{"compound": "cadmium tin selenide Cd3SnSe4", "space_group": "Pm-3m", "method": "PET-OMAD-S (machine-learned potential)", "volume [Å³/atom]": 23}
{"compound": "InAl3N2As2", "space_group": "Cm", "method": "DFT-HSE06", "volume [Å³/atom]": 17}
{"compound": "beryllium silver bromide BeAg2Br4", "space_group": "I-42m", "method": "DFT-r2SCAN", "volume [Å³/atom]": 30}
{"compound": "K2Mg2PSb", "space_group": "P4mm", "method": "vdW-DF-C09", "volume [Å³/atom]": 28}
{"compound": "copper gallium germanide Cu2Ga2Ge", "space_group": "P-3m1", "method": "r2SCAN+D3(BJ)-ATM", "volume [Å³/atom]": 15}
{"compound": "red copper oxide", "space_group": "Cmcm", "method": "DFT-PBEsol", "volume [Å³/atom]": 13, "observed": "Cu2O (Pn-3m): volume 12.97 Å³/atom (diffraction)"}
{"compound": "B3 beryllium selenide", "system": "biaxially strained by +1% in the (001) plane", "method": "GFN1-xTB (tight binding)", "volume [Å³/atom]": 17}
{"compound": "beryllium monosulfide", "space_group": "P-3m1", "system": "biaxially strained by -1% in the (0001) plane", "method": "SevenNet-0+D3(BJ) (machine-learned potential)", "volume [Å³/atom]": 16}
{"compound": "In2STe2", "space_group": "Imm2", "method": "PET-OMAD-S (machine-learned potential)", "volume [Å³/atom]": 32}
{"compound": "Ge2SSeTe2", "space_group": "P3m1", "method": "r2SCAN+rVV10", "volume [Å³/atom]": 25}
{"compound": "intermetallic ZrSc2Fe3Pt6", "space_group": "C2/m", "method": "PET-OMat-S (machine-learned potential)", "volume [Å³/atom]": 16}
{"compound": "Cu2SiS3", "space_group": "Imm2", "method": "HSEsol", "volume [Å³/atom]": 17}
{"compound": "MgSc2In", "space_group": "P4/mmm", "method": "BEEF-vdW", "volume [Å³/atom]": 23}
{"compound": "ordered Ba0.5Sr0.5Cl2", "space_group": "R-3m", "method": "DFT-HSE06", "volume [Å³/atom]": 31}
{"compound": "bcc elemental chromium", "method": "r2SCAN+rVV10", "volume [Å³/atom]": 11, "observed": "volume 11.99 Å³/atom (diffraction)"}
{"compound": "hexagonal dicobalt germanide", "method": "HSE12", "volume [Å³/atom]": 11}